Computed values

| formula | space group | functional | volume [Å³ per atom] | measured |
|---|---|---|---|---|
| Nb2RhPd | P4/mmm, No. 123 | r2SCAN | 15.8 | - |
| Li4Dy3BiS8 | R-3m | r2SCAN | 20.7 | - |
| ZnMn4S8 | F-43m, No. 216 | r2SCAN | 18.6 | - |
| Cs2KLuAs2 | Ibam, No. 72 | r2SCAN+rVV10 | 37.1 | - |
| CePa2Pu3N6 | C2/m, No. 12 | r2SCAN | 15.5 | - |
| ordered SrZn2Ga0.5Al1.5 | P-4m2, No. 115 | r2SCAN | 20.6 | - |
| Nb5Te | Cmmm, No. 65 | r2SCAN | 18.5 | - |
| MnIn2SbSe6 | C2/c | r2SCAN+rVV10 | 26.6 | - |
| HoNi10Si2 | P4/nmm, No. 129 | r2SCAN | 11.6 | volume 11.98 Å³/atom (diffraction) |
| ScCuAs2 | P4/nmm, No. 129 | r2SCAN | 16.9 | - |
| YAuZn | P6_3/mmc, No. 194 | r2SCAN | 20.6 | - |
| ScZrRhAu | P4mm, No. 99 | r2SCAN | 18.3 | - |
| KBiHgF6 | P-31c, No. 163 | r2SCAN | 19.1 | - |
| VRuP | P2_1/m, No. 11 | r2SCAN | 13.3 | - |
| NbPtGa2 | P4/mmm, No. 123 | r2SCAN | 15.6 | - |
| AgAu2Sn2 | Immm, No. 71 | r2SCAN | 22.6 | - |